Calculated properties

Calculations on Zr4NCl6 (space group P-3m1, trigonal) with r2SCAN+rVV10 yield a magnetic moment per atom of 0.00 Bohr magnetons per atom.
With PBE, we obtain for NiTa2S5 (space group Cmcm, orthorhombic) a ΔEf of -0.95 eV/atom.
Calculations on CuCd2GaTe4 (space group I-42m) with HSE06 yield a calculated bandgap energy of 1.32 eV.
Calculations on BaCaNb4O8 (space group P21/m) with r2SCAN yield a ΔEf of -2.88 eV/atom.
Calculations on Th(CN2)2 (space group I4/mmm, tetragonal) with r2SCAN, of the electrons alone, at long wavelengths yield a real part of the refractive index of 2.156 and an optical anisotropy Δn of 0.724.
With r2SCAN, we obtain for β-K2CrO4 an εs of 7.1. In the lab, K2CrO4 (Pnma) shows a static permittivity of 7.3 (298 K, at 60 MHz).
Calculations on RbI2Br (space group Pnma, orthorhombic) with r2SCAN yield an electronic contribution to the dielectric constant from r2SCAN of 4.36.
With r2SCAN, we obtain for PbBrCl (space group P4/nmm, tetragonal) an electronic dielectric constant of 5.47.
With r2SCAN+rVV10, we obtain for CsInSi2S6 (space group I4/mcm, tetragonal) a calculated bandgap energy of 3.38 eV.
With r2SCAN, we obtain for Li3PO4 (space group Pnma, orthorhombic) a mass density of 2.46 g/cm³, a decomposition energy ΔEd (compound minus competing phases) of -148 meV atom⁻¹ and a cohesive energy per atom of 5.02 eV/atom. Experimentally, it has a density of 2.45 g/cm³ (orthorhombic (S1_2)).
Calculations on KAlF4 (space group P21/c, monoclinic) with r2SCAN yield a ΔEf of -3.65 eV/atom.
Calculations on Nb2RuB2 (space group P4/mbm, tetragonal) with time-dependent LDA yield an energy of the dominant peak in the electron energy-loss spectrum from time-dependent DFT of 24.4 eV.
With r2SCAN, we obtain for LaAl3 (space group Pm-3m, cubic) a volume per atom of 21.9 Å^3/atom.
Calculations on KCuO3 (space group Pm-3m, cubic) with r2SCAN yield a majority-minus-minority spin polarisation of the current of 7 %, a minimum directional plasma frequency of 4.39 eV, a maximum directional plasma frequency ωp,max of 4.39 eV, a ρλ product of 9.6 10⁻¹⁶ Ω m², a product of bulk resistivity and mean free path along the most favourable axis of 9.6 10⁻¹⁶ Ω m² and a resistivity times electron mean free path along the axis where the product is largest of 9.6 10⁻¹⁶ Ω m².
Calculations on KSnAs (space group P63mc) with the Wannier-Mott model (on r2SCAN's masses and permittivity) yield an exciton Bohr radius (Wannier-Mott model) of 54.9 Å and a Wannier-Mott exciton binding energy of 0.015 eV.
Calculations on Cs4PdGa5 (space group I4mm, tetragonal) with r2SCAN yield a bandwidth of hyperbolic dispersion of 0.26 eV, a CIELAB chroma C*ab of 5, a perceptual lightness L* of 75, an a* (+ red, − green) of 3, a colour coordinate b* of 4 and a minimum plasma energy over polarizations of 0.68 eV.
With LDA, we obtain for Pd2GaSb (space group Pmn21, orthorhombic) a volume per atom of 17.0 Å^3/atom.
Calculations on CaPd2Al3 (space group P6/mmm, hexagonal) with r2SCAN+rVV10 yield a ΔEf of -0.74 eV/atom.
Calculations on Li2AgSn2 (space group I41/amd, tetragonal) with r2SCAN yield a mass density of 5.67 g/cm³, a decomposition energy ΔEd (compound minus competing phases) of -27 meV atom⁻¹, a cohesive energy per atom of 2.83 eV/atom and a DOS at the Fermi level of 0.22 per eV per atom.
Calculations on NaYNi2P2 (space group P63/mmc) with r2SCAN yield a mass density of 4.64 g/cm³, a decomposition energy ΔEd (compound minus competing phases) of 89 meV atom⁻¹, a cohesive energy per atom of 4.43 eV/atom and a DOS at the Fermi level of 0.53 per eV per atom.
With r2SCAN+rVV10, we obtain for monoclinic Ga2S3 (remark: without LO-TO splitting) a top zone-centre optical mode of 406 1/cm. In the lab, it shows a highest zone-centre phonon of 411 cm⁻¹ (powder, infrared spectroscopy).
With Boltzmann transport with scattering in proportion to the density of states (r2SCAN's bands fitted to HSE06's, with spin-orbit coupling), we obtain for Li4SrBi2 (space group P63/mmc) (temperature: 600, bands: hse06, doping: 20) a Seebeck coefficient α with DOS-proportional scattering at an n-type carrier density of 10²⁰ cm⁻³ and 600 K of -208 uV/K and a Seebeck coefficient α at 600 K for 10²⁰ cm⁻³ hole doping with relaxation time τ ∝ 1/DOS of 35 uV/K.
With G0W0 with spin-orbit coupling, we obtain for Tl4GeO4 (space group I41/a, tetragonal) a calculated bandgap energy of 3.09 eV.
With r2SCAN, we obtain for Na6ZnGe2 (space group C2/m, monoclinic) a mass density of 2.60 g/cm³, a decomposition energy ΔEd (compound minus competing phases) of -18 meV atom⁻¹, a cohesive energy per atom of 1.90 eV/atom and a DOS at the Fermi level of 0.01 per eV per atom.